InSe (R3m, no. 160), freestanding sheet, 2L by HSE06@PBE -> electron affinity χ 4.33 eV; vs measured: InSe (layered, R3m): electron affinity 4.45 eV (few layers)